First-principles data

[r²SCAN] In4TeSe2S in Fmm2: unit cell dimension a = 6.838 Å, lattice constant b = 11.66 Å, c-axis length = 11.68 Å, crystallographic density D_x = 5.542 g/cm³, average nearest-neighbor distance = 2.799 Å, shortest In–X distance (X in the first shell) = 2.495 Å
[PBE] AgCu3Ni2Sn2 in Amm2, #38, at 12 GPa: unit cell dimension a = 4.296 Å, lattice constant b = 5.532 Å, c-axis length = 9.184 Å, crystallographic density D_x = 9.940 g/cm³, average nearest-neighbor distance = 2.582 Å, shortest Cu–X distance (X in the first shell) = 2.533 Å
[PBE] CuZr in Cm, #8, +1.5% biaxial strain in the (010) plane: unit cell dimension a = 6.638 Å, lattice constant b = 8.154 Å, c-axis length = 5.440 Å, crystallographic density D_x = 7.199 g/cm³, average nearest-neighbor distance = 2.646 Å, shortest Cu–X distance (X in the first shell) = 2.551 Å [experiment: unstrained CuZr (amorphous): density 7.404 g/cm³]
[PBEsol] MgPbSSe in R3m, #160: unit cell dimension a = 3.984 Å, c-axis length = 19.99 Å, crystallographic density D_x = 6.210 g/cm³, average nearest-neighbor distance = 2.760 Å
[PBEsol] CoNiTi2O6 in R3, #146: unit cell dimension a = 5.010 Å, c-axis length = 13.65 Å, crystallographic density D_x = 5.195 g/cm³, average nearest-neighbor distance = 1.905 Å, shortest Ti–X distance (X in the first shell) = 1.875 Å, first-shell Ti bond distance (max.) = 2.093 Å
[r²SCAN] NbWSi4 in Amm2, #38: unit cell dimension a = 4.049 Å, lattice constant b = 3.306 Å, c-axis length = 12.78 Å, crystallographic density D_x = 7.556 g/cm³, average nearest-neighbor distance = 2.592 Å, shortest Si–X distance (X in the first shell) = 2.562 Å
[PBE] zinc-blende indium monoarsenide in F-43m, #216, +0.75% uniaxial strain along [111]: unit cell dimension a = 6.197 Å, crystallographic density D_x = 5.297 g/cm³, average nearest-neighbor distance = 2.681 Å, shortest As–X distance (X in the first shell) = 2.681 Å, first-shell As bond distance (max.) = 2.689 Å, ⟨ε_⊥⟩ = -0.176 % [experiment: unstrained InAs (sphalerite, F-43m): a = 6.058 Å (298 K), density 5.71 g/cm³]
[PBE] Cu6In3Al2GaO12 in P-31m, #162, +1% biaxial strain in the (0001) plane: unit cell dimension a = 5.477 Å, c-axis length = 11.59 Å, crystallographic density D_x = 5.745 g/cm³, average nearest-neighbor distance = 1.921 Å, shortest Al–X distance (X in the first shell) = 2.017 Å, first-shell Al bond distance (max.) = 2.017 Å
[r²SCAN] VWO5 in Pmn2_1, #31: unit cell dimension a = 3.799 Å, lattice constant b = 3.913 Å, c-axis length = 12.14 Å, crystallographic density D_x = 5.791 g/cm³, average nearest-neighbor distance = 1.785 Å, shortest W–X distance (X in the first shell) = 1.759 Å
[PBE] InGa5Al2N8 in Cm: unit cell dimension a = 21.80 Å, lattice constant b = 3.235 Å, c-axis length = 5.620 Å, crystallographic density D_x = 5.459 g/cm³, average nearest-neighbor distance = 1.944 Å, interaxial angle β in the conventional cell = 104.9 deg
[PBE] InPS4 in I-4, #82: unit cell dimension a = 5.849 Å, c-axis length = 9.144 Å, crystallographic density D_x = 2.910 g/cm³, average nearest-neighbor distance = 2.137 Å, shortest S–X distance (X in the first shell) = 2.060 Å, first-shell S bond distance (max.) = 2.060 Å [experiment: a = 5.623 Å (tetragonal), density 3.177 g/cm³ (tetragonal, calculated from X-ray cell)]
[PBE] SiSn in Fm-3m, #225: unit cell dimension a = 5.657 Å, crystallographic density D_x = 5.385 g/cm³, average nearest-neighbor distance = 2.829 Å
[r²SCAN] PtCu3 in C2/m, #12: unit cell dimension a = 8.591 Å, lattice constant b = 2.732 Å, c-axis length = 4.407 Å, crystallographic density D_x = 12.69 g/cm³, average nearest-neighbor distance = 2.557 Å, interaxial angle β in the conventional cell = 102.7 deg
[PBE] B20 CoSi in P213: unit cell dimension a = 4.429 Å, crystallographic density D_x = 6.652 g/cm³, average nearest-neighbor distance = 2.316 Å, shortest Co–X distance (X in the first shell) = 2.316 Å, first-shell Co bond distance (max.) = 2.724 Å [experiment: a = 4.447 Å (FeSi type (B20), X-ray diffraction), density 6.571 g/cm³ (FeSi type, X-ray)]
[PBEsol] LiPdAl2 in Fm-3m, #225: unit cell dimension a = 6.046 Å, crystallographic density D_x = 5.029 g/cm³, average nearest-neighbor distance = 2.618 Å [experiment: a = 6.046 Å (diffraction)]
[PBEsol] Nb2AsP in Pc, #7, +3% biaxial strain in the (001) plane: unit cell dimension a = 4.926 Å, lattice constant b = 9.842 Å, c-axis length = 6.089 Å, crystallographic density D_x = 7.180 g/cm³, average nearest-neighbor distance = 2.557 Å, shortest As–X distance (X in the first shell) = 2.582 Å
[r²SCAN] MoAl in Cmmm, #65: unit cell dimension a = 3.279 Å, lattice constant b = 4.336 Å, c-axis length = 4.257 Å, crystallographic density D_x = 6.746 g/cm³, average nearest-neighbor distance = 2.687 Å, shortest Al–X distance (X in the first shell) = 2.687 Å
[LDA] In5GaN6 in Cm, #8, -0.8% uniaxial strain along [001]: unit cell dimension a = 12.67 Å, lattice constant b = 3.441 Å, c-axis length = 8.108 Å, crystallographic density D_x = 7.072 g/cm³, average nearest-neighbor distance = 2.061 Å, shortest N–X distance (X in the first shell) = 1.952 Å
[PBEsol] Ge2SeTe in R-3m, #166: unit cell dimension a = 4.053 Å, c-axis length = 19.78 Å, crystallographic density D_x = 6.230 g/cm³, average nearest-neighbor distance = 2.832 Å
[PBE] PbCdSSe in R3m: unit cell dimension a = 4.240 Å, c-axis length = 22.85 Å, crystallographic density D_x = 6.030 g/cm³, average nearest-neighbor distance = 2.654 Å
[PBEsol] lead(II) zirconate (PbZrO3) in Amm2, #38: unit cell dimension a = 4.115 Å, lattice constant b = 5.861 Å, c-axis length = 5.996 Å, crystallographic density D_x = 7.955 g/cm³, average nearest-neighbor distance = 2.093 Å, shortest Pb–X distance (X in the first shell) = 2.348 Å [experiment: a = 4.134, b = 5.89, c = 5.897 Å (diffraction, on the paper's own axes); PbZrO3 (Pbam): density 8.3 g/cm³]
[PBE] B2AlP2As in P3m1, #156: unit cell dimension a = 3.484 Å, c-axis length = 8.768 Å, crystallographic density D_x = 3.341 g/cm³, average nearest-neighbor distance = 2.044 Å
[PBE] Li2ZrTeO6 in R3, +1.6% biaxial strain in the (0001) plane: unit cell dimension a = 5.307 Å, c-axis length = 13.86 Å, crystallographic density D_x = 4.843 g/cm³, average nearest-neighbor distance = 1.985 Å, shortest Li–X distance (X in the first shell) = 2.051 Å, first-shell Li bond distance (max.) = 2.059 Å [experiment: unstrained Li2ZrTeO6 (R3): a = 5.172, c = 13.847 Å (X-ray diffraction)]
[r²SCAN] CoNi3GeSi3 in Pm, #6, +1% biaxial strain in the (010) plane: unit cell dimension a = 5.210 Å, lattice constant b = 3.240 Å, c-axis length = 5.775 Å, crystallographic density D_x = 6.675 g/cm³, average nearest-neighbor distance = 2.274 Å, shortest Ge–X distance (X in the first shell) = 2.337 Å
[PBEsol] Mo2Ti2Si3Ge in Pm, #6, -0.5% biaxial strain in the (001) plane: unit cell dimension a = 5.083 Å, lattice constant b = 2.936 Å, c-axis length = 7.900 Å, crystallographic density D_x = 6.260 g/cm³, average nearest-neighbor distance = 2.566 Å, shortest Ge–X distance (X in the first shell) = 2.596 Å
[PBEsol] dicesium tin hexaiodide (Cs2SnI6) in Fm-3m, #225: unit cell dimension a = 11.55 Å, crystallographic density D_x = 4.941 g/cm³, average nearest-neighbor distance = 3.141 Å, shortest Sn–X distance (X in the first shell) = 2.871 Å, first-shell Sn bond distance (max.) = 2.871 Å [experiment: a = 11.642 Å (cubic K2PtCl6 type, 300 K, powder XRD)]
[PBE] FePt2Ni4 in R-3m, #166: unit cell dimension a = 2.653 Å, c-axis length = 43.94 Å, crystallographic density D_x = 12.66 g/cm³, average nearest-neighbor distance = 2.550 Å
[PBEsol] SnGeTe2 in Cm: unit cell dimension a = 7.520 Å, lattice constant b = 4.301 Å, c-axis length = 7.483 Å, crystallographic density D_x = 6.495 g/cm³, average nearest-neighbor distance = 2.919 Å, interaxial angle β in the conventional cell = 109.3 deg
[PBE] SnGeSi4N8 in Pm, #6: unit cell dimension a = 7.885 Å, lattice constant b = 3.037 Å, c-axis length = 7.964 Å, crystallographic density D_x = 4.149 g/cm³, average nearest-neighbor distance = 1.772 Å, interaxial angle β in the conventional cell = 119.3 deg
[PBE+U] KNiV3O9 in R3, #146: unit cell dimension a = 10.42 Å, c-axis length = 8.190 Å
[LDA] PdAuSn8 in C222, -1.5% uniaxial strain along [010]: unit cell dimension a = 6.444 Å, lattice constant b = 11.27 Å, c-axis length = 6.461 Å, crystallographic density D_x = 8.868 g/cm³, average nearest-neighbor distance = 2.771 Å, shortest Pd–X distance (X in the first shell) = 2.758 Å
[PBEsol] MnFe2Ni9 in Cmmm, #65: unit cell dimension a = 4.945 Å, lattice constant b = 14.83 Å, c-axis length = 3.497 Å, crystallographic density D_x = 8.999 g/cm³, average nearest-neighbor distance = 2.456 Å, shortest Ni–X distance (X in the first shell) = 2.449 Å